DFT results

Q: What does PET-OMAD-S (machine-learned potential) give for PbCdSe2 [P4/mmm] (remark: without LO-TO splitting)?
A: The top optical phonon is 122 cm-1.

Task: estimate the MACE-MPA-0 (machine-learned potential) result for CdZnSeTe [R3m] (remark: without LO-TO splitting).
Answer: top optical phonon 163 cm-1

Q: What does r²SCAN give for rock-salt magnesium sulfide [Fm3̄m] (+5.4% shear deformation between [001] and [110]) (remark: without LO-TO splitting)?
A: The top optical phonon is 237 cm-1.
In experiments on unstrained MgS (Fm-3m), the highest zone-centre phonon is 240 cm⁻¹ (infrared spectroscopy).

Q: What does r²SCAN give for rock-salt TiN [Fm-3m] (remark: without LO-TO splitting)?
A: The top optical phonon is 523 cm-1.

Task: estimate the PBEsol result for SrBiO₂I [Cmcm] (remark: without LO-TO splitting).
Answer: top optical phonon 522 cm-1

Q: What does MACE-MPA-0 (machine-learned potential) give for ZnIn₂SiO₆ [I4/m] (remark: without LO-TO splitting)?
A: The top optical phonon is 867 cm-1.

Q: What does PET-OMat-S (machine-learned potential) give for SnHfGe₂ [R3m] (remark: without LO-TO splitting)?
A: The top optical phonon is 205 cm-1.

Q: What does PET-OMat-S+D3(BJ) (machine-learned potential) give for an isolated sheet of ordered Bi₂Se₁.₅Te₁.₅ (remark: without LO-TO splitting)?
A: The top optical phonon is 172 cm-1.

Task: estimate the r²SCAN+D3(BJ) result for Mg2AsCl [P3m1] (+2.4% biaxial strain in the (0001) plane) (remark: without LO-TO splitting).
Answer: top optical phonon 346 cm-1

Task: estimate the PET-OMat-S (machine-learned potential) result for vanadium nitride [P6₃/mmc] (biaxially strained by -3% in the (0001) plane, cell otherwise fixed) (remark: without LO-TO splitting).
Answer: top optical phonon 699 cm-1

Task: estimate the SevenNet-l3i5 (machine-learned potential) result for Sc2Ni2N3Cl3 [P-6m2] (remark: without LO-TO splitting).
Answer: top optical phonon 500 cm-1

Task: estimate the MACE-MPA-0 (machine-learned potential) result for PaBr4 [I41/amd] (remark: without LO-TO splitting).
Answer: top optical phonon 185 cm-1